titanium diantimonide (101) (I4/mcm), 8.8 Å film; DFT (PBE); theoretical Eg: 0.00 eV
SnGe2O6 (C2), silver incorporated on the tin sublattice (AgSn), 1 in 4; DFT (r2SCAN); total magnetic moment per cell: 1 μ_B; maximum local spin moment: 0.320 μ_B
Zn2SeTe (11-20) (R3m), 8.3 Å film; hybrid DFT (HSE06); theoretical Eg: 2.68 eV [experiment: bulk ZnSe0.5Te0.5 (alloy, F-43m): band gap 2.12 eV]
Fe2SeTe (Pmmn); vdW-DF-cx; average DOS within approximately ±0.2 eV of the Fermi level: 1.031 states/eV per atom; spin polarization near EF: -36.35 %; maximum local spin moment: 1.778 μ_B
In4Se3S (Cm); PBE+D3(BJ); conduction-band effective mass: 0.09 mₑ
InGa2P3 (I-4m2), neutral interstitial oxygen atom (O_i), 30-atom cell, from the pure elements; r2SCAN+D3(BJ) (remark: doubtful: it includes the strain energy of another functional's geometry); ΔEf: -1.47 eV
CuZnO2 (P3m1), phosphorus incorporated on the oxygen sublattice (PO) (next to 3 Cu and 1 Zn), 1 in 18; DFT (LDA) (remark: doubtful: it includes the strain energy of another functional's geometry); substitutional energy: 2.57 eV
ZrHf5C6 (C2/m); PET-MAD-S 1.6 (machine-learned potential); θD^el: 543.3 K
Se (P3121), Cl substituting for Se, under +3% of biaxial strain in the (0001) plane, 1 in 27; DFT (r2SCAN); theoretical maximum bandgap in the neighbourhood of the Fermi energy: 0.557 eV; theoretical energy of the lowest unoccupied state relative to the highest occupied state: 0.000 eV [experiment: undoped Se (hexagonal, P3121): band gap 1.77 eV]
Ag2CoSn (F-43m); PET-OMat-S (machine-learned potential); average volume per atom: 17.0 Å³ per atom
MgCd4HgSe6 (Cm); SevenNet-0 (machine-learned potential); heat of formation: -0.66 eV atom⁻¹
Ga6N3AsP2 (P31m), zinc incorporated on the gallium sublattice (ZnGa) (next to 3 N), 16.7% Zn; DFT (r2SCAN) (remark: doubtful); average DOS within approximately ±0.4 eV of the Fermi level: 0.110 states/eV per atom
orthorhombic barium fluoride (001) (Pnma), 16.0 Å film; DFT (PBE); ionisation energy: 6.81 eV
chromium sulfide bromide (Pmmn), neutral sulfur vacancy (VS), 36-atom cell; r2SCAN+rVV10; total magnetic moment per cell: 38 μ_B; maximum local spin moment: 3.098 μ_B
4H-SnS2 (P63mc), sheet, 3 layers; PBEsol+D3(BJ); electron affinity: 5.45 eV [experiment: SnS2 (P-3m1): electron affinity 4.16 eV (single crystal, 300 K, slight surface contamination, possible band bending, XPS and IPES)]
Au (I4/mmm), (100) surface, 8.5 Å film; DFT (PBE); vacuum work function: 4.88 eV [experiment: Au (Fm-3m): work function 5.22 eV ((100) face)]
B3 zinc oxide; MACE-MPA-0+D3(BJ) (machine-learned potential); average volume per atom: 12.2 Å³ per atom [experiment: ZnO (P63mc): volume 11.90 Å³/atom (293 K, diffraction)]
GaAlInP3 (P3m1), (11-20) surface, 5.9 Å film; DFT (PBEsol); electron affinity: 4.96 eV
PtPdGe2 (100) (Pmn2_1), 3.6 Å film; MACE-MPA-0 (machine-learned potential); E_surf: 0.77 J m-2
SnGeSeS3 (Pm); DFT (LDA); excess enthalpy over a mechanical mixture of P2/m SnGeSe4 and P2/m SnGeS4: 6.854 meV/atom
L12 PdPt3 (111), 6.9 Å film; MACE-MPA-0 (machine-learned potential); E_surf: 1.53 J m-2
Au3Ag (C2/m), (010) surface, 4.3 Å film; DFT (PBEsol); average nearest-neighbour interatomic distance: 2.794 Å; distance between the top and bottom atomic planes of the slab: 2.809 Å; minimum distance between any two atoms: 2.762 Å
diiron silicide (001) (I4/mmm), 13.2 Å film; DFT (LDA); average DOS within approximately ±0.2 eV of the Fermi level: 0.980 states/eV per atom; spin polarization near EF: -22.02 %; maximum local spin moment: 2.248 μ_B
WMo2C3 (11-20) (P-6m2), 7.2 Å film; DFT (r2SCAN) (remark: doubtful); average DOS within approximately ±0.2 eV of the Fermi level: 0.362 states/eV per atom
tetradymite-type Sb2SeTe2 (R-3m), ultrathin sheet, 1 layer; hybrid DFT (HSE06); electron affinity: 4.14 eV
HfMoSi (Pnma); PET-OMAD-S (machine-learned potential); heat of formation: -0.75 eV atom⁻¹
LaCuSbO (100) (P4/nmm), 4.1 Å film; DFT (r2SCAN); average DOS within approximately ±0.2 eV of the Fermi level: 0.737 states/eV per atom
SnSi3C2Ge2 (Pmm2), under +3% of biaxial strain in the (001) plane (on the ordered crystal's own axes); DFT (PBEsol); average DOS within approximately ±0.4 eV of the Fermi level: 0.230 states/eV per atom
Ba2TiNbO6 (Cmmm); DFT (r2SCAN); length of lattice vector a: 8.093 Å; lattice constant b: 8.097 Å; lattice constant c: 4.056 Å
BiCu (11-20) (P6_3/mmc), 11.1 Å film; DFT (r2SCAN); vacuum work function: 4.32 eV
wurtzite CdTe (P63mc), (11-20) surface, 9.2 Å film; PBEsol+D3; electron affinity: 3.47 eV [experiment: CdTe (zinc blende, F-43m): electron affinity 4.28 eV (300 K)]
fcc aluminum, neutral native aluminum interstitial (Al_i), 27-atom cell; DFT (PBE); maximum atomic displacement in the host lattice: 1.127 Å